orthorhombic In2GaAlSbAs3 in Pmm2, #25, -2% uniaxial strain parallel to [010]; GGA-PBEsol; volume per atom 26.5 Å^3/atom
GeSiC2 in P-4m2, -1.5% biaxial strain in the (001) plane; GFN1-xTB (tight binding); volume per atom 11.6 Å^3/atom
Pb2SSe in P4/mmm; GGA-PBEsol; volume per atom 27.1 Å^3/atom
monoclinic ruthenium(VIII) oxide (RuO4) in C2/c, #15; r2SCAN+D3(BJ); volume per atom 14.5 Å^3/atom
L10 NiCu in P4/mmm, #123, under biaxial strain of +4.5% in the (100) plane; GGA-PBE; volume per atom 12.0 Å^3/atom
rhombohedral CoAl5 in R-3c, #167; EAM (force field); volume per atom 14.6 Å^3/atom
trigonal GaAlN2 in P3m1, #156; r²SCAN; volume per atom 10.9 Å^3/atom
B2 NiMn; GGA-PBE; volume per atom 12.6 Å^3/atom; vs expt.: volume 13.23 Å³/atom (diffraction)